First-principles data

compound  symmetry  system  theory  atomic volume [Å³ per atom]  experiment
PdPtS4  P21/c, monoclinic  -  r2SCAN+rVV10  19.6  -
MgIn2S4  Fd-3m  -  r2SCAN+rVV10  22.2  volume 21.80 Å³/atom (diffraction)
2-MnP4  -  -  r²SCAN  14.5  volume 14.61 Å³/atom (diffraction)
Ga8SbAs7  R3m  -  r²SCAN  23.5  -
Rb2CdO2  Cm, monoclinic  no spin  r²SCAN  23.0  -
CsNO2  P42/ncm, tetragonal  -  r²SCAN  19.9  -
Y2Te2O7  P2/c, monoclinic  -  r²SCAN  15.0  -
Ag2BeGeS4  Pmn21, orthorhombic  -  HSE  19.9  -